Calculated properties

At the rev-vdW-DF2 level, hexagonal holmium manganite (space group P6₃cm) (remark: in its own antiferromagnetic order; 4f moments left out) shows a magnetic moment per atom of 0.00 μB/atom.
At the rev-vdW-DF2 level, copper aluminate spinel shows an atomic volume of 9.6 Å³ per atom. When it is measured, the volume is 9.33 Å³/atom (diffraction).
At the revPBE level, filled skutterudite CeFe₄P₁₂ shows a ΔEf of -0.62 eV per atom.
According to hybrid DFT (HSE06), RbPb2Cl5 (space group P21/c) (on the r2SCAN+rVV10 structure) has a calculated bandgap energy of 4.59 eV. Experiment gives it a band gap of 4.83 eV (monoclinic).
According to vdW-DF3-opt2, cubic Mn-Pd compound MnPd (space group Pm3̄m) has a m_spin(Mn) of 3.68 Bohr magnetons. Experimentally, MnPd (P4/mmm) has an ordered moment of 4.4 μB (for Mn, neutron diffraction).
According to AM05, tetragonal magnesium fluoride has a C33 of 192 GPa, a C44 of 51.2 GPa and a C66 of 89.1 GPa. When MgF2 (P42/mnm) is measured, the C33 is 201 GPa (single crystal), the C44 is 55.2 GPa (single crystal, 298 K, ultrasonic pulse) and the C66 is 97.8 GPa (single crystal, 298 K, ultrasonic pulse).
According to HSEsol, chalcopyrite zinc tin antimonide has a lattice parameter a of 6.251 angstrom and a unit-cell parameter c of 12.544 angstrom. Measurements on ZnSnSb2 (I-42d) find a = 6.28, c = 12.56 Å (chalcopyrite).
At the LAK level, layered LiVO₂ (space group R3̄m) shows an atomic volume of 9.1 Å³ per atom.